DFT results

With PBE+D3(BJ), we obtain for W$_2$Mo$_2$S$_2$Te$_5$Se (Pm) a mean distance from Se to its 3 nearest neighbours of 2.528 Å and a mean distance from Te to its 3 nearest neighbours of 2.719 Å.

Calculations on InGaO$_3$(0001) surface (R$\bar{3}$) (film thickness 14.0 Å) with SevenNet-l3i5 (machine-learned potential) yield a surface energy of 0.98 J/m2.

With HSE06@PBE, we obtain for α-cristobalite germanium(IV) oxide (P4$_1$2$_1$2) a calculated widest gap near the Fermi level of 5.321 eV and a calculated gap between filled and empty levels of 5.321 eV. Experiment gives GeO2 (rutile, P42/mnm) a band gap of 4.68 eV (10 K, optical absorption).

With PET-OMat-S (machine-learned potential), we obtain for Sc3Ga2N5 (Immm) a formation energy of -1.17 eV/atom.

With r²SCAN, we obtain for the (110) surface of ScInN2 (P4/mmm) (6.8 Å film) an electron affinity of 3.70 eV.

Calculations on WMoTe$_4$ (Cm) with PBE+D3(BJ) yield a bulk modulus of 48 GPa.

With HSE06@PBE, we obtain for an isolated sheet of WSeS (tungsten sulfide selenide) (P$\bar{3}$m1) (1-layer slab) a calculated band gap of 2.37 eV. Experimentally, WSeS (P3m1) has an optical gap of 1.9 eV (film, 1 layer, 0 K, photoluminescence).

With r²SCAN, we obtain for Sc$_3$InAlGaN$_6$ (Cm) a mean electronic relative permittivity of 8.020 and a long-wavelength refractive index (mean over directions) of 2.832.